DFT-r2SCAN predicts that CaS4Sr3 (space group Cmmm, orthorhombic) has an average volume per atom of 26.5 Å^3/atom. DFT-PBEsol gives CGe3Si2SnTa (space group Cm, monoclinic) an average volume per atom of 20.6 Å^3/atom. DFT (LDA) predicts that Ti6NiAs2 (space group P-62m) has an average volume per atom of 14.8 Å^3/atom. N12 gives RuAl (space group P2/m) an average volume per atom of 13.7 Å^3/atom. When RuAl (Pm-3m) is measured, the volume is 13.39 Å³/atom (diffraction). DFT-PBEsol gives AlSb3W2 (space group P-4m2, tetragonal) an average volume per atom of 19.3 Å^3/atom. PET-OMat-S (machine-learned potential) predicts that Ga5InN5Sb (space group P3m1, trigonal) has an average volume per atom of 16.1 Å^3/atom. BEEF-vdW gives MoPt3Al2 (space group P4/mmm) an average volume per atom of 15.0 Å^3/atom. r2SCAN+SOC gives NbTaB2 (space group Pmc21) an average volume per atom of 11.3 Å^3/atom. MACE-MPA-0 (machine-learned potential) gives Ga3BP4 (space group R3m) (at 5 GPa) an average volume per atom of 17.6 Å^3/atom. TM predicts that Al2C4Ta3Ti3 (space group P-3m1, trigonal) has an average volume per atom of 12.9 Å^3/atom. TM predicts that RhTi4Zr (space group P4/mmm, tetragonal) has an average volume per atom of 17.1 Å^3/atom. HSEsol gives GeNiPtSi (space group Pmm2, orthorhombic) (at 7.5 GPa) an average volume per atom of 12.9 Å^3/atom. DFT-r2SCAN predicts that LaZrNbO6 (space group P312) has an average volume per atom of 14.4 Å^3/atom. DFT-r2SCAN predicts that Zr4NbV3W4 (space group P2/m) has an average volume per atom of 17.9 Å^3/atom. vdW-DF3-opt1 predicts that CoGeV (space group P6_3/mmc, hexagonal) (-2.4% biaxial strain in the (0001) plane) has an average volume per atom of 11.8 Å^3/atom. r2SCAN+D3(BJ) predicts that AuSI (space group P-1) has an average volume per atom of 28.4 Å^3/atom.